First-principles data

Task: estimate the PBEsol result for GeSiCSn (P3m1, trigonal).
Answer: average volume per atom 18.3 A^3/atom

Task: estimate the r2SCAN+rVV10 result for La2Si2O7 (Fd-3m, cubic) (uniaxial strain ∥ [001]: -1.6%) (remark: without LO-TO splitting).
Answer: ω_max(Γ) 686 1/cm

Task: estimate the HSEsol result for MgSn3O4 (Pmm2, orthorhombic).
Answer: theoretical direct band gap 2.474 eV

Task: estimate the PBE result for Cr4Nb2Ge5 (Ibam, orthorhombic).
Answer: average volume per atom 14.4 A^3/atom

Task: estimate the PBEsol result for an atomically thin sheet of GeAsSe (in-plane ε_xx = ε_yy = +3%) (remark: without LO-TO splitting).
Answer: ω_max(Γ) 312 1/cm

Q: What does HSEsol give for spinel MnCr2O4 (with the lattice vectors of CuCr2O4)?
A: The max. atomic spin moment m_s is 3.897 μ_B.

Task: estimate the PBEsol result for Cs2ScInI6 (Fm-3m).
Answer: theoretical bandgap energy 1.94 eV

Task: estimate the PBEsol result for RuRh (P3m1, trigonal).
Answer: DOS within ~0.2 eV of E_F 1.063 states/eV per atom

Q: What does PBEsol give for B3 AlAs (uniaxial strain ∥ [111]: +0.75%)?
A: The unit cell dimension a is 5.690 angstrom, the density is 3.675 g cm⁻³, the avg. NN distance r_NN is 2.462 angstrom, the shortest As–X distance (X in the first shell) is 2.462 angstrom, the maximum first-shell As–neighbour separation r_max is 2.470 angstrom and the average strain perpendicular to the loading direction is -0.157 %.
In experiments on unstrained AlAs (cubic, F-43m), the density is 3.76 g/cm³ (300 K). In experiments on unstrained AlAs (zincblende, F-43m), a = 5.661 Å (298 K).

Q: What does PBE give for GeSi3 (Pmm2) (at 2 GPa) (remark: doubtful)?
A: The m_e* is 0.33 m0.

Task: estimate the PBE result for β-tridymite SiO2 (P63/mmc) (at 6 GPa) (remark: doubtful).
Answer: hole effective mass (harmonic mean over directions) 1.458 m0

Task: estimate the PBE result for PdCdSi (Fmmm, orthorhombic) (at 1.5 gigapascals).
Answer: theoretical bandgap energy 0.00 eV

Q: What does PBEsol give for BiAlO3 (Cm, monoclinic)?
A: The m_e* is 0.43 m0.

Task: estimate the PET-MAD-S 1.6 (machine-learned potential) result for Ir2Au2Ga3Sn3 (Pm, monoclinic).
Answer: compression modulus 97 GPa

Task: estimate the PBEsol result for CsPbCl2Br perovskite (P4/mmm, tetragonal) (uniaxial strain ∥ [100]: -2%).
Answer: average volume per atom 36.7 A^3/atom

Q: What does PBEsol+D3(BJ) give for CdCl2 (R-3m, rhombohedral) (remark: doubtful: it includes the strain energy of another functional's geometry)?
A: The formation energy is -1.18 eV per atom.
Measurements on CdCl2 (R-3m) find a formation enthalpy of -93.6 kcal/mol (CdCl2 type, 298 K).

Task: estimate the PBE result for Hf5ZrN6 (P-62m) (+2.25% uniaxial strain along [0001]).
Answer: DOS within ~0.4 eV of E_F 0.293 states/eV per atom, E_strain 8.798 meV per atom and axial stress under uniaxial loading (tensile positive) 10.53 GPa

Q: What does PBEsol give for Zn4HfSnO8 (P2/m, monoclinic)?
A: The theoretical direct band gap is 1.652 eV.

Q: What does PBE give for rock-salt BaS (at 1.5 gigapascals)?
A: The average volume per atom is 32.3 A^3/atom.
As measured, BaS (Fm-3m) at ambient pressure has a volume of 32.58 Å³/atom (diffraction).

Task: estimate the GFN1-xTB (tight binding) result for HfSi5N8 (Pm, monoclinic) (under biaxial strain of +3.6% in the (001) plane, other dimensions fixed) (remark: doubtful).
Answer: m_e* 5.34 m0

Q: What does revPBE+D3(BJ) give for NaLi6BiO6 (R-3m)?
A: The m_e* is 0.48 m0.

Q: What does PBEsol give for hcp Ru (P63/mmc)?
A: The C13 is 194.9 GPa, the C33 is 704.6 GPa and the C44 is 206.0 GPa.
In experiments on it, the C13 is 168.2 GPa (hcp, single crystal, 298 K, adiabatic), the C33 is 624.2 GPa (hcp, single crystal, 298 K) and the C44 is 180.6 GPa (hexagonal, single crystal, 298 K).

Q: What does GFN1-xTB (tight binding) give for Pb3HgSe4 (R-3m)?
A: The average volume per atom is 25.2 A^3/atom.

Task: estimate the LDA result for Sr2TiMnO6 (Fm-3m, cubic) (under biaxial strain of +2.4% in the (001) plane, other dimensions fixed) (remark: doubtful).
Answer: m_e* 0.52 m0